DFT results

formula; space group; case; measured; functional; remark; result
Cu3Ir; P-6m2, hexagonal; -; -; r²SCAN+SOC; doubtful; average band velocity magnitude at EF 4.731 10⁵ m/s
CaO6SnY2; R3, rhombohedral; -; -; r2SCAN; doubtful; harmonic mean of the directional hole effective masses 2.402 m₀
IrCu2Al; F-43m; -; -; r2SCAN; -; mean atomic volume 12.8 Å^3/atom
B2CoLaNi; I-4m2, tetragonal; -; -; PBEsol; -; "elastic modulus C33 191.9 GPa; elastic modulus C44 81.77 GPa; ħω_p (directional average) 4.003 eV; Drude ħω_p (ab-plane component) 3.494 eV; ħω_p,c 4.865 eV; (ρλ)_avg over directions 13.94 10⁻¹⁶ Ω m²"
ordered Cs0.25Rb0.25Li0.5I; Imm2, orthorhombic; -; -; r²SCAN+D3(BJ)-ATM; doubtful: it includes the strain energy of another functional's geometry; formation energy per atom -1.75 eV/atom
KLiI2; Cmcm; -; -; r2SCAN; -; "crystal density 3.293 g/cm³; mean nearest-neighbor separation 2.958 Å; lattice constant a 4.637 Å; unit-cell parameter b 15.67 Å; lattice constant c 8.327 Å; mean bond length at the K site for 6-fold coordination 3.590 Å"
Cu2TeY2; P-6m2, hexagonal; -; -; r²SCAN+rVV10; -; mean atomic volume 22.9 Å^3/atom
W; Pm-3n; +0.5% uniaxial strain along [110]; unstrained W (Pm-3n): volume = 16.42 Å³/atom (diffraction); HSEsol+SOC; -; mean atomic volume 15.9 Å^3/atom